DFT results

* Cd3Al2Ge3C2 [P-6m2, hexagonal], external pressure of 3 GPa: DFT-LDA density of states within about 0.2 eV of the Fermi level 0.417 states/eV per atom
* YAlO3 [R-3c, rhombohedral]: DFT-LDA formation energy -3.71 eV/atom [observed: YAlO3 (perovskite, Pnma): formation enthalpy -1813.4 kJ/mol (298 K)]
* AlNbO4 [I41/a]: HSE06@PBE calculated smallest direct gap 5.108 eV
* Mg5ZnO6 [C2/m, monoclinic]: GLLB-SC electron effective mass 0.41 m_e
* ZrP2 [Pnma], -1.5% uniaxial strain along [010], other dimensions held: MACE-MPA-0 (machine-learned potential) energy relative to the unstrained cell 2.688 meV/atom, uniaxial stress, positive in tension -3.579 GPa
* Ga3PSb2 [I-4m2, tetragonal]: SevenNet-0 (machine-learned potential) lowest optical phonon at the zone centre (negative if imaginary) 46.91 cm⁻¹
* TlCl [Fm-3m, cubic], uniaxial strain ε = +0.75% along [001]: HSE06@PBE calculated band gap 3.30 eV [observed: unstrained TlCl (cubic, Pm-3m): band gap 3.2 eV]
* CuCrSnS4 [Imma, orthorhombic]: GGA-PBEsol volume 18.3 Å³/atom
* S2MoO9 [P4/mmm, tetragonal]: GGA-PBE volume 11.7 Å³/atom
* P, sheet: GGA-PBE ionization potential 5.04 eV
* CoP4 [Immm, orthorhombic], external pressure of 12 GPa: GGA-PBEsol lattice constant a 3.085 Å, lattice constant b 4.641 Å, lattice constant c 8.779 Å, density 4.830 g/cm³, mean distance to the nearest neighbour 2.284 Å, shortest distance from Co to its first shell of neighbours 2.284 Å
* L12 FePd3: r²SCAN lowest optical phonon at the zone centre (negative if imaginary) 131.0 cm⁻¹
* Y4P3F3 [P2/m, monoclinic]: PBE0@PBE calculated smallest direct gap 1.438 eV
* Al4P3As [P-4m2, tetragonal]: GGA-PBE transverse speed of sound in a polycrystal 4.122 km/s, elastic Debye temperature 490.4 K
* Fe2PtPd [P4/mmm, tetragonal]: GGA-PBEsol (remark: without LO-TO splitting) highest zone-center phonon 248 cm-1
* PtNi2 [P-3m1, trigonal]: GGA-PBEsol lowest optical phonon at the zone centre (negative if imaginary) 96.04 cm⁻¹
* TaNiGeSi [Pm]: GGA-PBE formation energy -0.24 eV/atom
* Mo [Im-3m]: SevenNet-0 (machine-learned potential) shear modulus (Hill average) 15.97 GPa, Young's modulus (Hill average) 46.93 GPa, elastic constant C11 321.0 GPa, elastic constant C12 217.3 GPa, elastic constant C44 5.19 GPa [observed: shear modulus 125 GPa (bcc, polycrystal), Young's modulus 317 GPa (bcc, 293 K), C11 463.7 GPa (bcc, 298 K), C12 176 GPa (bcc, single crystal, 298 K), C44 110 GPa (single crystal, 293 K, ultrasonic)]
* Ga2PAs [P3m1], -3% biaxial strain in the (10-10) plane: GFN1-xTB (tight binding) volume 22.3 Å³/atom
* CaCd2P2 [P-3m1, trigonal], external pressure of 6 GPa: r²SCAN calculated smallest direct gap 1.546 eV [observed: CaCd2P2 (P-3m1) at ambient pressure: band gap 1.58 eV (powder, photoluminescence)]
* W2MoReS8 [P3m1, trigonal], external pressure of 8 GPa: GGA-PBE density of states within about 0.4 eV of the Fermi level 0.231 states/eV per atom
* zinc-blende InSb [F-43m], +3% biaxial strain in the (001) plane, other dimensions held: GGA-PBEsol mean distance to the nearest neighbour 2.881 Å, shortest distance from In to its first shell of neighbours 2.881 Å, longest distance from In to its first shell of neighbours 2.881 Å
* ScSbSe3, sheet: GGA-PBE (remark: doubtful) ionization potential 6.27 eV
* BAlAsSb [R3m, rhombohedral]: SevenNet-l3i5 (machine-learned potential) volume 21.2 Å³/atom